Calculated properties

| Crystal | Symmetry | Method | V/N [Å3/atom] | lab value |
|---|---|---|---|---|
| CeIr$_2$B$_2$C | I4/mmm | r2SCAN meta-GGA | 12.7 | volume = 12.79 Å³/atom (diffraction) |
| MnCrN2 | I-42d | r2SCAN meta-GGA | 11.0 | - |
| Li$_5$Mn$_3$P$_4$ | P-4m2 | r2SCAN meta-GGA | 16.3 | - |
| BaPbMgF6 | I4mm | HSE06 hybrid DFT | 14.7 | - |
| Ra$_2$CeO$_4$ | I4/mmm | r2SCAN meta-GGA | 19.9 | - |
| Li2CuRe3O12 | I422 | r2SCAN meta-GGA | 35.0 | - |
| Zr$_3$Bi | I-4 | DFT (PBE) | 24.3 | - |
| NaCl-type strontium selenide | - | HSEsol | 29.9 | volume = 30.23 Å³/atom (diffraction) |
| TiMoPd$_6$ | P6$_3$/mmc | r2SCAN meta-GGA | 14.8 | - |
| Li$_2$Lu$_3$P$_4$ | R-3m | r2SCAN+rVV10 | 19.2 | - |
| NaMn3V4O12 | Im-3 | r2SCAN meta-GGA | 9.8 | - |
| Rb3Mn2Fe2S6 | C2/m | r2SCAN meta-GGA | 25.6 | - |
| CrMoCl6 | Fdd2 | r2SCAN+U+rVV10 | 23.5 | - |
| HfIrBe | P6$_3$/mmc | r2SCAN meta-GGA | 14.8 | - |
| Na$_3$Cd$_2$Cl$_7$ | R-3m | vdW-DF3-opt2 | 26.4 | - |
| SrCaMn$_2$Ge$_2$ | P4mm | r2SCAN meta-GGA | 22.8 | - |